crystal & symmetry & system & functional & remark & result & expt. \\
\hline
Al4 As4 In1 P1 & R3m, rhombohedral & - & r²SCAN & without LO-TO splitting & highest-frequency Γ mode without LO–TO splitting 437 cm^-1 & - \\
KAgAsCl6 & C2 & - & GGA-PBEsol & without LO-TO splitting & highest-frequency Γ mode without LO–TO splitting 285 cm^-1 & - \\
Al1 Ga4 Sr1 & P6/mmm, hexagonal & - & GGA-PBEsol & - & lowest optical-branch frequency at the BZ center (negative for an imaginary mode) 60.15 cm^-1; phonon-induced electrical resistivity parallel to the basal plane at 300 K 13.73 uOhm cm; phonon-limited resistivity along the c axis at 300 K 43.97 uOhm cm; electron-phonon coupling constant λ 0.742; mean free path of electrons at 300 K 6.550 nm & - \\
Ge2 Ni1 Ru1 Sr1 & I-4m2, tetragonal & +3% (001) biaxial strain & HSE & without LO-TO splitting & highest-frequency Γ mode without LO–TO splitting 261 cm^-1 & - \\
Cl6 Fr1 Pt1 & R-3m, rhombohedral & - & PET-MAD-S 1.6 (machine-learned potential) & - & arithmetic mean of the Voigt and Reuss shear moduli 3.38 GPa; isotropic Young's modulus in the Voigt–Reuss–Hill (VRH) scheme 9.60 GPa; second-order elastic constant C$_{11}$ 27.08 GPa; second-order elastic constant C$_{12}$ 16.42 GPa; second-order elastic constant C$_{13}$ 13.70 GPa; second-order elastic constant C$_{33}$ 37.65 GPa & - \\
Cu2 In1 & Cmcm, orthorhombic & at a pressure of 8 GPa & HSE & - & DOS within ~0.2 eV of E$_{F}$ 0.180 states/eV per atom & - \\
WCu4 & I4/m & - & HISS & - & theoretical energy band gap 0.00 eV & - \\
Pb1 Si1 Sn2 & P-6m2, hexagonal & uniaxial strain ε = -1% along [0001] & mBEEF & - & DOS within ~0.2 eV of E$_{F}$ 0.147 states/eV per atom & - \\
beta-tin Ge & - & - & r²SCAN & - & average volume per atom 18.7 Å^3/atom & Ge (Fd-3m): volume = 22.64 Å³/atom (298 K, diffraction) \\
Ag1 Ni4 Zr1 & F-43m, cubic & -1.2% (001) biaxial strain & PET-OMAD-S (machine-learned potential) & - & average volume per atom 12.6 Å^3/atom & - \\
Al1 Co4 La1 & Cmmm, orthorhombic & - & HSE & - & theoretical energy band gap 0.00 eV & - \\
O3 Ti2 & Immm, orthorhombic & - & optB86b-vdW+U & - & DOS within ~0.2 eV of E$_{F}$ 0.456 states/eV per atom & - \\
N4 Ti1 W1 Zr2 & Pmm2, orthorhombic & - & GAM & - & DOS within ~0.2 eV of E$_{F}$ 0.426 states/eV per atom & - \\
Ga5 In1 P1 Sb5 & P3m1, trigonal & with the lattice vectors of InGa$_{5}$PAs$_{5}$ & LDA & - & DOS within ~0.4 eV of E$_{F}$ 0.100 states/eV per atom & - \\
Ag2 P1 Rb1 S4 & I-42m, tetragonal & - & PET-OMat-S (machine-learned potential) & - & lowest optical-branch frequency at the BZ center (negative for an imaginary mode) 19.10 cm^-1 & - \\
Al2 O6 Sr3 & I4/mmm, tetragonal & - & GGA-PBEsol & - & electron effective mass m* 0.55 m_0 & - \\
Ga3BP4 & P-4m2 & - & LDA & - & lowest optical-branch frequency at the BZ center (negative for an imaginary mode) 91.55 cm^-1 & - \\
Ga2 S3 Te1 Tl2 & P3m1, trigonal & at a pressure of 1 GPa & GW (G0W0 from PBE) & - & theoretical energy band gap 0.28 eV & - \\
B1 N1 & P-6m2, hexagonal & uniaxial strain ε = -4.5% along [1-100] & GFN1-xTB (tight binding) & - & average volume per atom 9.0 Å^3/atom & unstrained B1 N1 (F-43m): volume = 5.91 Å³/atom (diffraction) \\
alpha-Pt$_{2}$Si & - & - & GGA-PBEsol & - & lowest optical-branch frequency at the BZ center (negative for an imaginary mode) 137.1 cm^-1; phonon-induced electrical resistivity parallel to the basal plane at 300 K 4.736 uOhm cm; phonon-limited resistivity along the c axis at 300 K 3.369 uOhm cm; electron-phonon coupling constant λ 0.260; mean free path of electrons at 300 K 35.80 nm & Pt2Si (I4/mmm): resistivity = 35.2 μΩ cm (film, 295 K, four-point probe) \\
Cu2 Hf1 & P6/mmm, hexagonal & +0.75% (0001) biaxial strain & GGA-PBEsol & - & average volume per atom 14.6 Å^3/atom & - \\
Al1 Bi1 Cs1 H1 & P3m1, trigonal & - & SG4 & - & E$_{f}$ -0.20 eV atom⁻¹ & - \\
O1 Sr1 Te1 Zn1 & P6$_{3}$mc, hexagonal & - & r2SCANh & - & theoretical energy band gap 3.03 eV & - \\
alpha-NaFeO2-type SrHfN$_{2}$ & - & -1% (0001) biaxial strain & GGA-PBEsol & - & average volume per atom 13.8 Å^3/atom & - \\